According to GGA-PBEsol, InScSe3 [P63/mmc, hexagonal] has a bulk modulus B of 61 GPa. According to r²SCAN, TiW3 [Ama2, orthorhombic] has a theoretical density of 15.39 g cm⁻³, an average nearest-neighbour interatomic distance of 2.596 Å, a lattice parameter a of 5.090 Å, a cell parameter along the b axis of 7.137 Å, a c-axis length of 7.119 Å and a Ti-site bond length averaged over the 14 nearest neighbours of 2.939 Å. According to GGA-PBE, 15R-zinc sulfide (remark: without LO-TO splitting) has a highest optical phonon frequency at Γ of 326 1/cm. Experiment gives ZnS (F-43m) a highest zone-centre phonon of 278 cm⁻¹ (at 16 K, by Raman scattering). At the SevenNet-l3i5 (machine-learned potential) level, KLaRu2O6 [P4/mmm, tetragonal] shows a Hill-averaged shear modulus GH of 58.60 GPa, a Young's modulus (Voigt–Reuss–Hill average) of 157.4 GPa, an elastic stiffness c11 of 270.5 GPa, an elastic stiffness c12 of 93.32 GPa, an elastic stiffness c13 of 132.5 GPa and an elastic stiffness c33 of 251.1 GPa. According to r²SCAN, Os2B3C [Pmn21] has an electronic DOS in a window of about ±0.4 eV centered on the Fermi energy of 0.352 states/eV per atom. According to GLLB-SC, ordered W0.75Mo0.25O3 [P4mm, tetragonal] (under 16 GPa) has a theoretical smallest valence-to-conduction band gap at the same k-point of 1.925 eV. At the GGA-PBE level, Sc4O3Se3 [P2/m, monoclinic] shows a cell volume per atom of 19.2 Å^3/atom. At the GGA-PBE level, PbBi2Te4 [I-4m2] shows a cell volume per atom of 37.6 Å^3/atom. According to MACE-MPA-0 (machine-learned potential), CuMgS2 [P-6m2] has a lowest ω_opt(Γ) (< 0 if imaginary) of -215.0 1/cm. At the HSEsol level, CrHf4NbN6 [P-3m1, trigonal] shows a highest spin moment of any atom of 2.383 μ_B. According to r²SCAN, a nanosheet of TaWTe4 (-1.5% in-plane biaxial strain) has a work function Φ of 4.97 eV. According to r²SCAN, ordered ZnSe0.5Te0.5 [Pm, monoclinic] has an orientationally averaged effective hole mass (harmonic average) of 0.254 m_0. According to MACE-MPA-0 (machine-learned potential), In3O4Cl [P4/mmm, tetragonal] has a lowest ω_opt(Γ) (< 0 if imaginary) of -92.85 1/cm. According to GGA-PBE, TiSi2O6 [C2, monoclinic] has an average electronic part of the relative permittivity of 2.867 and a polarization-averaged long-wavelength refractive index of 1.693. At the GGA-PBEsol level, a nanosheet of ordered Hg0.5Zn0.5Cl2 shows a CBM depth below vacuum of 4.77 eV. At the GGA-PBEsol level, BaSrPd4As4 [C2/m] (remark: doubtful: it includes the strain energy of another functional's geometry) shows an E_f of -0.81 eV atom⁻¹.